Calculated properties

Task: estimate the HSE06 result for BaCaAg₂As₂ [P3̄m1] (-0.75% uniaxial strain along [11-20]).
Answer: ⟨ε⊥⟩ 0.215 %

Q: What does PBEsol give for SnSi4O9 [C2] (at 1.5 GPa)?
A: The mh* (harmonic average over directions) is 2.735 m_e.

Task: estimate the CHGNet 0.3.0 (machine-learned potential) result for Sr₃Fe₂CuO₈ [Pmmm] (remark: without LO-TO splitting).
Answer: maximum zone-center phonon frequency (no LO-TO splitting) 520 1/cm

Q: What does EAM (force field) give for FePd₂Ni [I4/mmm]?
A: The softest optical mode frequency at q = 0 (negative if unstable) is 129.7 1/cm.

Task: estimate the revTPSS result for GaBP₂ [R3m].
Answer: heat of formation -0.1 eV atom⁻¹

Task: estimate the HISS result for Cu₆AlGe [P4/mmm] (remark: without LO-TO splitting).
Answer: maximum zone-center phonon frequency (no LO-TO splitting) 275 1/cm

Task: estimate the HSE06 result for CsCN [Pmmn].
Answer: calculated bandgap 6.5 eV

Task: estimate the HSE06 result for scrutinyite (PbO₂) (-0.8% uniaxial strain along [001]).
Answer: calculated Eg^dir 0.236 eV

Q: What does PBEsol give for TiIr₂ [Fd3̄m]?
A: The heat of formation is -0.4 eV atom⁻¹.

Q: What does PBEsol+DMFT give for Ba₂Ni₃P₃ [Immm]?
A: The maximum dynamically screened moment of a d shell in the paramagnetic state is 0.131 Bohr magnetons, the instantaneous d-shell moment (maximum over sites) is 1.000 Bohr magnetons and the mass enhancement m*/m is 1.301.

Task: estimate the r²SCAN result for ZrTa₃Pt₂Ge₄ [Cm] (+0.5% uniaxial strain along [001]).
Answer: calculated bandgap 0.0 eV

Task: estimate the MACE-MPA-0 (machine-learned potential) result for Zr₂BiSb₃ [Fmm2] (remark: without LO-TO splitting).
Answer: maximum zone-center phonon frequency (no LO-TO splitting) 169 1/cm

Q: What does SG4 give for BaSrAl₄S₈ [C222] (+1% biaxial strain in the (100) plane)?
A: The E_strain is 0.930 meV per atom and the average in-plane normal stress (+ tensile, − compressive) is 0.682 GPa.

Q: What does r²SCAN give for K₃OsS₄ [I4/mmm]?
A: The cell volume per atom is 27 A^3/atom.

Q: What does r²SCAN give for Cu₃ClI₂ [Imm2]?
A: The cell volume per atom is 24 A^3/atom.

Task: estimate the PET-OMat-S (machine-learned potential) result for Ta₁₂CoRh₃ [Fm3̄] (remark: without LO-TO splitting).
Answer: maximum zone-center phonon frequency (no LO-TO splitting) 249 1/cm

Task: estimate the SCAN result for YAgSi [P6̄2m].
Answer: calculated bandgap 0.0 eV

Task: estimate the HSE06 result for Ti₃Pt₄Bi₄ [I4̄2m] (+2% biaxial strain in the (100) plane, other dimensions held).
Answer: calculated bandgap 0.7 eV

Task: estimate the r²SCAN result for MnFe₂Al [F4̄3m] (remark: not the ground state).
Answer: average DOS within approximately ±0.2 eV of the Fermi level 0.356 states/eV per atom, mean magnitude of the group velocity on the Fermi surface 5.410 10⁵ m/s, spin polarisation of the electronic states near the Fermi level 8.33 %, Voigt–Reuss–Hill shear modulus 65.44 GPa, Hill-averaged Young's modulus 171.8 GPa and single-crystal elastic constant C11 188.5 GPa

When unstrained AgGaO2 (β, cristobalite structure, Pna21) is measured, the band gap is 2.18 eV.
Q: What does HSE06 give for β-AgGaO₂ (+1% biaxial strain in the (100) plane)?
A: The calculated Eg^dir is 1.931 eV and the median photon energy of the optical transitions is 8.826 eV.

Q: What does PBEsol give for HfPdNi₂Si₄ [Pm] (+2.4% uniaxial strain along [001], other dimensions held)?
A: The calculated bandgap is 0.0 eV.

Q: What does GW (G0W0@r2SCAN) give for Cs2NaInF6 [Fm-3m]?
A: The calculated Eg^dir is 9.346 eV.

Task: estimate the PET-OMat-S (machine-learned potential) result for Ru₂AgCu₃ [Amm2] (-1.5% uniaxial strain along [001]).
Answer: E_strain 1.497 meV per atom and applied uniaxial stress (σ > 0 for tension) -2.273 GPa

Task: estimate the PBEsol result for MgBeZn2Te4 [P3m1].
Answer: length of lattice vector a 4.249 Å, c 14.19 Å, density ρ 5.047 g/cc and mean nearest-neighbour (NN) spacing 2.578 Å

Q: What does r2SCAN+rVV10 give for W₂Mo₅Co [Pmmm]?
A: The calculated bandgap is 0.0 eV.

Task: estimate the r2SCAN+D3(BJ) result for AuC₆F₅ [Cmcm].
Answer: cell volume per atom 13 A^3/atom

In experiments on unstrained PdCu4 (P42/m), the volume is 12.44 Å³/atom (diffraction).
Q: What does PBEsol give for PdCu₄ [P4₂/m] (-1.2% biaxial strain in the (001) plane)?
A: The cell volume per atom is 12 A^3/atom.

Task: estimate the PET-OMat-S (machine-learned potential) result for W₃Si₂ [P4/mbm].
Answer: Voigt–Reuss–Hill shear modulus 70.75 GPa, Hill-averaged Young's modulus 192.7 GPa, single-crystal elastic constant C11 294.0 GPa, single-crystal elastic constant C12 204.8 GPa, single-crystal elastic constant C13 202.3 GPa and single-crystal elastic constant C33 288.1 GPa

Q: What does RPA@r2SCAN give for PdNiSi₂ [P4mm]?
A: The heat of formation is -0.3 eV atom⁻¹.

Q: What does PBEsol give for Sr4BaO5 [I4/m] (remark: doubtful)?
A: The mh* (harmonic average over directions) is 0.870 m_e.

Q: What does PET-OMAD-S (machine-learned potential) give for Hg₂SiGe₂ [Cm] (remark: without LO-TO splitting)?
A: The maximum zone-center phonon frequency (no LO-TO splitting) is 374 1/cm.

Q: What does PET-OMat-S (machine-learned potential) give for TaPdHg₂ [P4/mmm]?
A: The softest optical mode frequency at q = 0 (negative if unstable) is -51.07 1/cm.